First-principles data

When Pd substituting for Fe (8-fold site) in Fe3Al2Si3 [P-1] (1 in 12) is calculated with r²SCAN+rVV10, the total spin magnetic moment of the cell is 2 μ_B and the largest on-site spin moment is 0.940 μ_B.
We ran DFT-HSE06 on Se substituting for S in Mg3CdS4 [P-43m] (1 in 16) and found that its substitutional energy is 0.29 eV.
We ran DFT-HSE06 on a Ba2NiZn(11-20) slab [R3m] (6.5 Å slab) and found that its calculated band-gap energy is 0.00 eV.
Experimentally, Sb2OS2 (P-1) has a volume of 21.36 Å³/atom (diffraction). We ran DFT-r2SCAN on antimony oxysulfide [Cmc2_1] and found that its cell volume per atom is 22.2 Å³ per atom.
When a (100) film of TiPt8 (ca. 8 Å thick, outermost platinum exchanged for palladium) is calculated with DFT-PBEsol, the average nearest-neighbor distance is 2.671 Å, the separation of the outermost nuclei along the surface normal is 6.862 Å and the substituent–host NN distance in the slab is 2.647 Å.
We ran BEEF-vdW on Sb on the Mo site (site 2 of 3) in TaMo3Se6Te2 [P3m1] (on 1 of 9 sublattice sites) (remark: doubtful) and found that its total spin magnetic moment of the cell is 0.905 μ_B.
When a Sr2CuGaO3S(100) slab [P4/nmm] (9.6 Å slab) is calculated with DFT-PBEsol, the surface energy σ is 0.95 J m-2.
We ran DFT-r2SCAN on a neutral Nb monovacancy in NbNi2Sn [Fm-3m] (32-atom simulation cell) (remark: doubtful) and found that its density of electronic states g(E) within roughly 0.4 eV on either side of the Fermi level is 0.525 states/eV per atom.
When a LuPb2(110) slab [I4/mmm] (10.9 Å slab) is calculated with r²SCAN+SOC, the density of electronic states g(E) within roughly 0.2 eV on either side of the Fermi level is 0.876 states/eV per atom.
When Mg2Ag3In [P-3m1] is calculated with vdW-DF3-opt1, the density of electronic states g(E) within roughly 0.2 eV on either side of the Fermi level is 0.240 states/eV per atom.
When Ba on the Sr site (next to 4 Sn and 12 Zn) in Sr2Zn5Sn3 [Cmm2] (on 1 of 6 sublattice sites) is calculated with DFT-r2SCAN, the substitutional energy is -0.05 eV.
We ran DFT-r2SCAN on a SrGeN2(110) slab [I-42d] (8.0 Å slab) and found that its surface energy σ is 1.16 J m-2.
We ran HISS on a MoCoP(100) slab [Pnma] (11.5 Å slab) (remark: doubtful: it includes the strain energy of another functional's geometry) and found that its surface energy σ is 3.60 J m-2.
We ran DFT (LDA) on a gallium(III) antimonide(0001) slab [R-3m] (14.2 Å slab) (remark: doubtful: it includes the strain energy of another functional's geometry) and found that its surface energy σ is 0.76 J m-2.
When a La2Sc2Sb2P(100) slab [I4/mmm] (12.0 Å slab) is calculated with r²SCAN+SOC, the calculated band-gap energy is 0.00 eV.
When Bi on the Sn site in Ag2HgSnSe2Te2 [Fmm2] (on 1 of 4 sublattice sites) is calculated with MS-B86bl, the density of electronic states g(E) within roughly 0.4 eV on either side of the Fermi level is 0.299 states/eV per atom.
When the (001) surface of CsGaSe2 [C2/c] (11.3 Å film) is calculated with DFT-PBEsol, the surface energy σ is 0.36 J m-2.
We ran DFT-HSE06 on the (001) surface of Ti2NbSi6 [C222] (6.6 Å film) (remark: doubtful: it includes the strain energy of another functional's geometry) and found that its surface energy σ is 2.28 J m-2.
When a Heusler MgPd2Sb(110) slab (11.4 Å slab) is calculated with DFT-HSE06, the calculated band-gap energy is 0.00 eV.
When bulk ZnO (hexagonal, P63mc) is measured, the band gap is 3.3 eV. When the (110) surface of ZnO [I4cm] (13.5 Å film) is calculated with DFT (LDA), the calculated Eg (direct) is 1.198 eV.
We ran HISS on a SrAg2GaSi(100) slab [I4mm] (8.9 Å slab) and found that its work function Φ is 3.40 eV.
We ran PET-OMat-S (machine-learned potential) on Cd on the Cu site in Ag2CuVTe4 [P-42m] (on 1 of 4 sublattice sites) and found that its substitutional energy is -0.09 eV.
When a neutral Al monovacancy (site 4 of 5) in La2AgAl7 [P4mm] (40-atom supercell, referenced to the pure elements) is calculated with DFT-HSE06 (remark: doubtful: it includes the strain energy of another functional's geometry), the E_f is 1.06 eV.
We ran PET-MAD-S 1.6+D3(BJ) (machine-learned potential) on SnPtS2Se2 [Cm] and found that its lowest ω_opt(Γ) (< 0 if imaginary) is 84.82 cm-1.